Calculated properties

[MS-B86bl] tetragonal InCuTe2 (I-42d, tetragonal) (remark: doubtful: it includes the strain energy of another functional's geometry): formation energy from the elements = -0.26 eV/atom; vs lab value: formation enthalpy -0.2775 eV/atom
[PET-MAD-S 1.6+D3(BJ) (machine-learned potential)] tetragonal InCd2LiSe4 (I-42m, tetragonal): isotropic shear modulus μ (Hill approximation) = 15.00 GPa, E_VRH = 40.20 GPa, C11 = 52.51 GPa, C12 = 34.21 GPa, C13 = 37.06 GPa, C33 = 54.79 GPa
[hybrid DFT (HSE06)] tetragonal InZn3Ba (I4mm, tetragonal): formation energy from the elements = -0.24 eV/atom
[r2SCAN+D3(BJ)] monoclinic ZnN6 (P21/c, monoclinic), [010] axis strained uniaxially by -1.5% (remark: without LO-TO splitting): top zone-centre optical mode = 2286 1/cm
[BEEF-vdW] tetragonal ZnNb2Sc (P4/mmm, tetragonal): DOS near E_F (about ±0.2 eV) = 1.156 states/eV per atom
[PBEsol+DMFT] TiAg (Pmma), -1.2% biaxial strain in the (010) plane: long-time d-shell moment in the paramagnet (maximum over sites) = 0.704 μB, largest unscreened (instantaneous) d-shell local moment = 1.805 μB, QP mass enhancement = 1.700
[DFT (PBEsol)] YZn3Ni2 (Cmmm): Debye temperature (elastic) = 368.4 K
[optPBE-vdW] GaCl (C2/m), +2.4% shear strain between [100] and [010] (remark: without LO-TO splitting): top zone-centre optical mode = 298 1/cm
[RPA@r2SCAN] tetragonal VLi2KO4 (I-42m, tetragonal): formation energy from the elements = -2.38 eV/atom
[N12] rhombohedral Au3RbSi (R3m, rhombohedral): wavenumber of the lowest-lying optical phonon at the Brillouin zone centre (negative if imaginary) = 35.85 1/cm
[TPSS] β-SeO2 (Pmc21, orthorhombic), (001) in-plane biaxial strain of +0.8%: calculated direct band gap = 3.998 eV
[DFT (PBEsol)] tetragonal CdZn4S3Se2 (I4mm, tetragonal): wavenumber of the lowest-lying optical phonon at the Brillouin zone centre (negative if imaginary) = 31.32 1/cm
[DFT (PBEsol)] monoclinic SnAg5 (C2, monoclinic), -3% biaxial strain in (100), no Poisson relaxation: DOS near E_F (about ±0.2 eV) = 0.262 states/eV per atom, E(ε) − E(0) = 25.51 meV per atom, average of the two in-plane principal stresses (tension taken as positive) = -8.482 GPa
[CAM-B3LYP] orthorhombic Zn2SiO4 (Cmmm, orthorhombic): calculated energy band gap = 7.09 eV; vs lab value: Zn2SiO4 (willemite, R-3): band gap 5.4 eV
[DFT (r2SCAN)] monoclinic Cd2Cu2Ba2S5 (C2/m, monoclinic), +2% strain along [001], no Poisson relaxation: calculated direct band gap = 1.439 eV; vs lab value: unstrained Cd2Cu2Ba2S5 (C2/m): band gap 2.21 eV (UV-vis diffuse reflectance)
[DFT (r2SCAN)] MgTe (Pmmn): V/N = 36.1 Å^3/atom; vs lab value: MgTe (P63mc): volume 33.00 Å³/atom (diffraction)